PET-OMat-S (machine-learned potential) gives AlTaNbMo₃ (space group Cmm2) (remark: without LO-TO splitting) an ω_max(Γ) of 338 cm^-1. PBE predicts that SiO2 (space group P6222) (at 4 GPa) (remark: doubtful: it includes the strain energy of another functional's geometry) has an enthalpy with the P41212 phase taken as zero of 14.10 meV/atom. LDA predicts that wurtzite ZnO (space group P63mc) (+1.2% uniaxial strain along [0001]) has a theoretical energy band gap of 1.02 eV. Experiment gives unstrained ZnO (P63mc) a band gap of 3.44 eV (0 K, direct). r2SCAN predicts that AgCu₂Al₂ (space group R3m) has a density of states N(E) averaged over approximately E_F ± 0.2 eV of 0.272 states/eV per atom. r2SCAN gives orthorhombic NiGe (space group Pnma) (-0.75% uniaxial strain along [100]) a density of states N(E) averaged over approximately E_F ± 0.2 eV of 0.304 states/eV per atom. rSCAN predicts that an atomically thin sheet of TiTe₂ has a work function of 5.03 eV. MACE-MPA-0 (machine-learned potential) predicts that IrCo₂PdSi₈ (space group P4/mmm) has an atomic volume of 14.3 Å3/atom. LDA gives ordered Si₀.₅Sn₀.₅ (space group Pm3̄m) an avg. Fermi velocity v_F of 13.98 10⁵ m/s. PBE gives ZnB2ZrO6 (space group R-3) a harmonic mean of the directional hole effective masses of 1.311 m_e. SevenNet-l3i5 (machine-learned potential) predicts that beta-FeB (space group Pnma) has an atomic volume of 8.0 Å3/atom. In experiments on it, the volume is 8.23 Å³/atom (300 K, diffraction). SevenNet-l3i5 (machine-learned potential) gives Y2O2Se (space group P-3m1) (-1% uniaxial strain along [0001]) an atomic volume of 17.6 Å3/atom. SCAN predicts that B1 MgO (biaxially strained by -1.2% in the (001) plane) has a theoretical energy band gap of 5.84 eV. As measured, unstrained MgO (rock-salt, Fm-3m) has a band gap of 7.8 eV (approximate).